First-principles data

When tetragonal LiYAsH [No. 129] is calculated with r²SCAN+rVV10, the mean atomic volume is 15.3 Å³/atom.
When Sc4Ga2O9 [P21/c] is calculated with r2SCAN, the mean atomic volume is 11.8 Å³/atom.
When BaAg2Se2 [C2/m] is calculated with r²SCAN+rVV10, the mean atomic volume is 26.1 Å³/atom.
When brownmillerite Sr2In2O5 is calculated with HSE06, the mean atomic volume is 15.6 Å³/atom. Experimentally, it has a volume of 15.46 Å³/atom (diffraction).
We ran r2SCAN on orthorhombic HfTiSb [No. 62] and found that its mean atomic volume is 20.2 Å³/atom.
We ran r2SCAN on tetragonal ThOsSi3 [No. 107] and found that its mean atomic volume is 17.9 Å³/atom.
When laurite (RuS2) is calculated with r2SCAN, the mean atomic volume is 14.9 Å³/atom. Experimentally, RuS2 (Pa-3) has a volume of 14.72 Å³/atom (diffraction).
We ran r2SCAN on monoclinic LaNiO2(O2) [No. 14] and found that its mean atomic volume is 11.9 Å³/atom.